Computed values

## trigonal FeAl$_{2}$F$_{9}$ [P$\bar{3}$m1], (0001) plane strained biaxially by +2%, remaining dimensions unchanged
LDA results
maximum atom-resolved spin moment: 4.315 Bohr magnetons

## monoclinic K$_{2}$S$_{2}$O$_{4}$ClF [Pm], -3% [100] uniaxial strain
HSE06@PBE results
theoretical E$_{g}$^dir: 2.607 eV

## monoclinic ordered Ga$_{0.75}$Al$_{0.25}$N [Pm], at 15 gigapascals
GGA-PBEsol results
longest Al–neighbour distance in the first coordination sphere: 1.860 Å
change in cell volume: -6.529 %

## AlRhCo2 [R-3m]
GGA-PBE results
D(E) averaged from about 0.2 eV below to about 0.2 eV above E$_{F}$: 1.280 states/eV per atom
mean carrier speed at the Fermi energy: 2.296 10⁵ m/s
spin polarisation of the electronic states near the Fermi level: -18.57 %
maximum atom-resolved spin moment: 1.073 Bohr magnetons

## orthorhombic silver gallium telluride [Ama2]
GGA-PBEsol results
V/N: 30 Å3/atom
observed: AgGaTe2 (I-42d): volume 29.51 Å³/atom (diffraction)

## AuGaSeTe, sheet
r²SCAN results
remark: doubtful
WF: 4.7 eV

## trigonal CoAg$_{2}$ [P$\bar{3}$m1], in the CoCu$_{2}$ lattice
GGA-PBEsol results
net magnetization: 0.4 μB per atom

## trigonal SrMgCuBi$_{2}$ [P3m1]
GGA-PBE results
lowest ω$_{opt}$(Γ) (< 0 if imaginary): 42.27 cm⁻¹

## MgSi3 [P-6m2]
GGA-PBE results
remark: doubtful
mean carrier speed at the Fermi energy: 11.64 10⁵ m/s

## monoclinic VCrB$_{7}$C [Pm]
r²SCAN results
remark: doubtful: it includes the strain energy of another functional's geometry
formation enthalpy: -0.2 eV/atom

## TiV2MoN4 [P-3m1], P-3m1 order with 18% unlike pairs
SevenNet-l3i5 (machine-learned potential) results
energy per atom referenced to the P3m1-ordered phase with 9% unlike pairs: -0.174 meV per atom

## orthorhombic nickel monosilicide [Pmmn], -1.2% [010] uniaxial strain
PET-OMat-S (machine-learned potential) results
strain energy E$_{s}$: 0.155 meV per atom
axial stress under uniaxial loading (tensile positive): -0.163 GPa

## tetragonal VZrC$_{2}$ [P4/nmm]
r²SCAN results
remark: doubtful
D(E) averaged from about 0.2 eV below to about 0.2 eV above E$_{F}$: 0.472 states/eV per atom

## ZrTaGe₂ [Pmm2], -2.4% [010] uniaxial strain
GGA-PBE results
V/N: 18 Å3/atom

## ZrN [P63/mmc], on the lattice of TaN
GGA-PBEsol results
Debye temperature Θ$_{D}$ from the average sound velocity: 686.9 K
observed: unstrained ZrN (B1, Fm-3m): Debye temperature 515 K (calorimetric, computed per mole of metal atoms only, low-temperature specific heat)

## rhombohedral CoTi [R$\bar{3}$m]
GGA-PBEsol results
mean carrier speed at the Fermi energy: 3.698 10⁵ m/s
energy relative to the CsCl-type phase: 324.1 meV per atom